r2SCAN run on cubic AlN (F-43m), (110) slab, 4.7-Å-thick slab finished: electron affinity χ = 3.2 eV; vs measured: AlN (wurtzite, P63mc): electron affinity = 1.9 eV (298 K)
PBEsol run on PbSO3 (P21/m), (010) surface, 10.6 Å film finished: electron affinity χ = 3.1 eV
PBE run on Sn2AlAu (P-3m1), (11-20) slab, 6.8-Å-thick slab finished: density of electronic states g(E) within roughly 0.2 eV on either side of the Fermi level = 0.480 states/eV per atom
PBEsol run on half-Heusler LuNiBi (F-43m) finished: a = 6.311 Å; vs measured: a = 6.34 Å (half-Heusler (MgAgAs type), single crystal, X-ray diffraction)
LDA run on ScCl3 (R-3), nanosheet, 4-layer slab finished: calculated minimum direct band gap = 3.705 eV
PBEsol run on HgCd2F6 (Immm), (100) slab, 3.8-Å-thick slab finished: electron affinity χ = 5.4 eV
PBE+D2 run on 1T'-MoTe2 finished: calculated band-gap energy = 0.0 eV; vs measured: MoTe2 (1T', P21/m): optical gap = 0.06 eV (monolayer, mechanically exfoliated, approximate, FTIR absorption)
LDA run on Co3NiSi4 (R3), neutral Si vacancy (next to 6 Co, 1 Ni and 6 Si), 32-atom cell, from the pure elements (remark: doubtful: it includes the strain energy of another functional's geometry) finished: ΔE_f = 1.9 eV
MACE-MPA-0 (machine-learned potential) run on ordered Hf0.5Zr0.5N (P-6m2) finished: mean atomic volume = 12 Å³ per atom
r²SCAN+rVV10 run on InGaSb2 (P3m1), (11-20) surface, 4.5 Å film finished: calculated band-gap energy = 1.5 eV; vs measured: bulk Ga0.5In0.5Sb (alloy, F-43m): band gap = 0.34 eV
WC run on CsCl-type InRh, (110) slab, 9.0-Å-thick slab finished: density of electronic states g(E) within roughly 0.2 eV on either side of the Fermi level = 0.502 states/eV per atom
AM05 run on rutile VO2 (P42/mnm), (001) slab, 5.6-Å-thick slab (remark: doubtful: it includes the strain energy of another functional's geometry) finished: surface energy per unit area = 1.1 J m⁻²